DFT results

compound	symmetry	case	theory	remark	result	experiment
Cd3 Se1 Te2	C222, No. 21	-	PET-OMat-S (machine-learned potential)	-	volume 30 Å³/atom	-
O6 Pb1 Sc2 Sn1	R-3, No. 148	-	MACE-MPA-0 (machine-learned potential)	-	lowest optical phonon at the zone centre (negative if imaginary) 51.31 cm⁻¹	-
Mn2SSe	C222	-	PBEsol	doubtful: it includes the strain energy of another functional's geometry	energy of formation -0.4 eV/atom	-
Cr2 K5 O7 Rb1	Pc, No. 7	-	PBE+U	-	volume 20 Å³/atom	-
ordered TiSi0.5Ge0.5O4	Imm2, No. 44	-3% (001) biaxial strain	LDA	-	energy relative to the unstrained cell 23.82 meV/atom; mean in-plane stress, positive in tension -13.82 GPa	-
alpha-cesium lead iodide	-	-	AM05	-	energy of formation -1.3 eV/atom	CsPbI3 (Pnma): formation enthalpy = -538.9 kJ/mol (solution calorimetry in DMSO)
NaFeN	P63mc	-0.5% biaxial strain in the (10-10) plane	PBE	-	lowest optical phonon at the zone centre (negative if imaginary) 54.49 cm⁻¹	-
CuZn2InSe4	I-42m	at 1.5 GPa	HSE06	-	calculated smallest direct gap 1.378 eV	-
NaCl-type yttrium bismuthide	-	-	PET-OMat-S (machine-learned potential)	-	bulk modulus 51 GPa	-
BiFeO3	R3c	spins ferromagnetic	r²SCAN	-	net moment 1.0 μB/atom	BiFeO3 (perovskite): saturation moment per atom = 0.01 μB (in a saturating field, 5 K, weak ferromagnetism of canted antiferromagnet, epitaxial film, SQUID magnetometry)
WMoN2	P-3m1	-	MACE-MPA-0 (machine-learned potential)	-	bulk modulus 451 GPa	-
O4 Ti1 V1	P-421m, No. 113	+0.5% (001) biaxial strain	PBEsol	-	calculated band gap 0.0 eV	-
WMo3	Cmmm	-1.5% uniaxial strain along [010]	PBEsol	-	lattice constant a 3.152 Å; lattice constant b 4.371 Å; lattice constant c 8.931 Å; density 12.73 g/cm³; mean distance to the nearest neighbour 2.694 Å; shortest distance from W to its first shell of neighbours 2.694 Å	-
CsCl-type MgRh	-	-	r²SCAN	-	density of states within about 0.2 eV of the Fermi level 0.492 states/eV per atom; mean Fermi velocity 7.385 10⁵ m/s	-
Pb2ZrRuO6	Fm-3m	-	MACE-MPA-0 (machine-learned potential)	without LO-TO splitting	top optical phonon 756 cm-1	-
Al1 B1 Ba1 F2 O3	P-62c, No. 190	-0.75% strain applied along the [0001] axis	PBEsol	-	volume 12 Å³/atom	unstrained Al1 B1 Ba1 F2 O3 (P63/m): volume = 12.12 Å³/atom (diffraction)